Q: What does DFT (r2SCAN) give for L12 Pd3Fe?
A: The elastic constant C44 is 100.5 GPa, the largest spin moment on one atom is 3.508 μB, the Poisson's ratio (Hill average) is 0.326, the longitudinal speed of sound in a polycrystal is 5.166 km/s, the transverse speed of sound in a polycrystal is 2.626 km/s and the elastic Debye temperature is 360.1 K.
When Pd3Fe (Pm-3m) is measured, the C44 is 90 GPa (L12 ordered (Cu3Au type), 80 K) and the ordered moment is 2.73 μB (ordered AuCu3 type, for Fe).

Q: What does EAM (force field) give for AgPtAu2 (P-6m2)?
A: The elastic constant C44 is 24.80 GPa, the Poisson's ratio (Hill average) is 0.396, the longitudinal speed of sound in a polycrystal is 3.327 km/s, the transverse speed of sound in a polycrystal is 1.379 km/s and the elastic Debye temperature is 182.5 K.

Q: What does MACE-MPA-0 (machine-learned potential) give for Hf2NbO6 (P-3m1)?
A: The elastic constant C44 is 166.7 GPa, the Poisson's ratio (Hill average) is 0.334, the longitudinal speed of sound in a polycrystal is 6.602 km/s, the transverse speed of sound in a polycrystal is 3.293 km/s and the elastic Debye temperature is 497.6 K.

Q: What does EAM (force field) give for TiTaCo6 (P4/mmm)?
A: The elastic constant C44 is 99.14 GPa, the Poisson's ratio (Hill average) is 0.336, the longitudinal speed of sound in a polycrystal is 5.335 km/s, the transverse speed of sound in a polycrystal is 2.649 km/s and the elastic Debye temperature is 381.5 K.

Task: estimate the PBE+D3(BJ) result for Ga4TeSeS2 (P3m1).
Answer: elastic constant C44 11.75 GPa and Poisson's ratio (Hill average) 0.235

Q: What does PET-MAD-S 1.6 (machine-learned potential) give for Hf4Zr3C3N4 (I4mm)?
A: The elastic constant C44 is 125.1 GPa.

Task: estimate the PET-OMAD-S (machine-learned potential) result for In3PAs2 (P3m1).
Answer: elastic constant C44 22.91 GPa, Poisson's ratio (Hill average) 0.294, Vickers hardness (empirical estimate) 4.041 GPa, longitudinal speed of sound in a polycrystal 4.145 km/s, transverse speed of sound in a polycrystal 2.241 km/s and elastic Debye temperature 247.3 K

Q: What does DFT (LDA) give for Bi2SbSe3 (P3m1)?
A: The elastic constant C44 is 35.63 GPa.

Q: What does MACE-MPA-0 (machine-learned potential) give for ScGaAl2O6 (R3)?
A: The elastic constant C44 is 95.59 GPa, the Poisson's ratio (Hill average) is 0.276, the longitudinal speed of sound in a polycrystal is 8.537 km/s, the transverse speed of sound in a polycrystal is 4.752 km/s and the elastic Debye temperature is 738.4 K.

Q: What does MACE-MPA-0 (machine-learned potential) give for LuGa2AlO6 (R3)?
A: The elastic constant C44 is 75.77 GPa.

Task: estimate the PET-MAD-S 1.6 (machine-learned potential) result for Hf2Nb3N5 (R-3m).
Answer: elastic constant C44 159.2 GPa, Poisson's ratio (Hill average) 0.302, longitudinal speed of sound in a polycrystal 5.964 km/s, transverse speed of sound in a polycrystal 3.175 km/s and elastic Debye temperature 471.9 K

Task: estimate the PET-OMat-S (machine-learned potential) result for Co3PdFe3 (R3).
Answer: elastic constant C44 38.47 GPa

Q: What does DFT (PBEsol) give for Mg4HfN4 (P-43m)?
A: The elastic constant C44 is 71.85 GPa, the Poisson's ratio (Hill average) is 0.269, the longitudinal speed of sound in a polycrystal is 7.088 km/s, the transverse speed of sound in a polycrystal is 3.985 km/s and the elastic Debye temperature is 562.1 K.

Task: estimate the PET-OMat-S (machine-learned potential) result for KZn2Al2 (I4/mmm) (remark: doubtful: it relaxed to a cell whose proportions differ from the given one's by over 8%).
Answer: elastic constant C44 3.31 GPa and Poisson's ratio (Hill average) 0.382

Q: What does DFT (LDA) give for LiIrGa2 (Fm-3m)?
A: The elastic constant C44 is 91.12 GPa and the Poisson's ratio (Hill average) is 0.376.

Task: estimate the SevenNet-0 (machine-learned potential) result for Cd2HgZnTe4 (P3m1).
Answer: elastic constant C44 9.34 GPa, Poisson's ratio (Hill average) 0.367, longitudinal speed of sound in a polycrystal 2.865 km/s, transverse speed of sound in a polycrystal 1.313 km/s and elastic Debye temperature 135.0 K